Simulation summary

Compound & Symmetry & Case & Functional & Remark & Work function [eV] & observed \\
\hline
V2MnFe & P4/mmm & (110) surface, 8.0 Å film & optB88-vdW & doubtful & 4.9 & - \\
BiSbSeTe$_{2}$ & Cm, monoclinic & (010) face, d$_{slab}$ = 6.4 Å & WC & - & 4.4 & - \\
ruthenium gallium phosphide Ru$_{2}$GaP & P2$_{1}$, monoclinic & (100) face, d$_{slab}$ = 4.8 Å & LAK & - & 4.6 & - \\
half-Heusler ZrPtSn & - & (110) face, d$_{slab}$ = 6.8 Å & r2SCAN+D3(BJ) & - & 4.2 & - \\
CuAlPBr & R3m, rhombohedral & ultrathin sheet, 2-layer-thick film & rev-vdW-DF2 & doubtful & 4.7 & - \\
Co-Pd compound CoPd & - & film with its surfaces parallel to the (11$\bar{2}$0) planes, ≈8 Å thick, Pd → Cu substitution at the outermost Pd sites & DFT-PBEsol & - & 4.6 & - \\
Ti$_{2}$NbCN$_{2}$ & P$\bar{3}$m1, trigonal & (10$\bar{1}$0) face, d$_{slab}$ = 10.6 Å & optB88-vdW & - & 4.1 & - \\
Au-Ag compound AuAg$_{3}$ & P6$_{3}$/mmc, hexagonal & (0001) face, d$_{slab}$ = 7.0 Å & DFT-PBEsol & - & 4.9 & - \\
rhombohedral graphite (C) & R$\bar{3}$m, rhombohedral & ultrathin sheet, 4-layer-thick film & DFT-r2SCAN & doubtful & 4.4 & C (graphene, P63/mmc): work function 4.6 eV (monolayer) \\
Fe$_{2}$SiP & Pmc2$_{1}$, orthorhombic & (010) face, d$_{slab}$ = 17.7 Å & DFT-PBEsol & doubtful & 4.4 & - \\
W$_{2}$MoGeSi$_{5}$ & Cm, monoclinic & (010) face, d$_{slab}$ = 4.6 Å & DFT-PBEsol & - & 4.6 & - \\
C4Si & R-3m & (10-11) surface, 4.8 Å film & DFT-HSE06 & - & 5.4 & - \\
PtZnAl4 & I422 & (100) surface, 6.1 Å film & DFT-PBE & - & 4.4 & - \\
orthorhombic PdSi & - & (010) face, d$_{slab}$ = 6.9 Å & DFT-PBE & - & 4.6 & - \\
Pt-Au compound PtAu & - & film with its surfaces parallel to the (110) planes, ≈12-Å-thick layer, film plane {100} in the underlying cubic frame, outermost Au exchanged for Pd & DFT-PBE & - & 5.4 & - \\
HfSnS$_{2}$Se$_{2}$ & Pm, monoclinic & ultrathin sheet, 1 ML & PBE+D3(BJ) & doubtful & 5.8 & - \\
Zr-Ir-Au-Sn compound Zr$_{2}$IrAuSn$_{2}$ & R3m, rhombohedral & (11$\bar{2}$0) face, d$_{slab}$ = 9.0 Å & DFT-r2SCAN & - & 4.2 & - \\
Ir-Cu-Al compound IrCuAl$_{2}$ & P4/mmm, tetragonal & (110) face, d$_{slab}$ = 12.6 Å & DFT (LDA) & - & 5.0 & - \\
CoNiGeSi & Pmn2$_{1}$, orthorhombic & (010) face, d$_{slab}$ = 15.8 Å & optB86b-vdW & - & 4.8 & - \\
HfOs2 & P63/mmc & (10-10) surface, 9.0 Å film & DFT-r2SCAN & - & 4.2 & - \\
aluminum niobium nitride AlNbN$_{2}$ & R$\bar{3}$m, rhombohedral & (11$\bar{2}$0) face, d$_{slab}$ = 8.7 Å & DFT-r2SCAN & - & 3.4 & - \\
platinum palladium nickel silicide PtPd$_{3}$Ni$_{2}$Si$_{3}$ & Amm2, orthorhombic & (010) face, d$_{slab}$ = 15.9 Å & DFT-PBE & - & 4.6 & - \\
Li-Ga compound Li$_{3}$Ga$_{2}$ & R$\bar{3}$m, rhombohedral & (0001) face, d$_{slab}$ = 9.2 Å & DFT-PBE & - & 4.2 & - \\
SnGeSe$_{4}$ & - & substitutional indium impurity at the germanium site (InGe) in a sheet, with 25% indium & PBE+D3 & - & 5.9 & - \\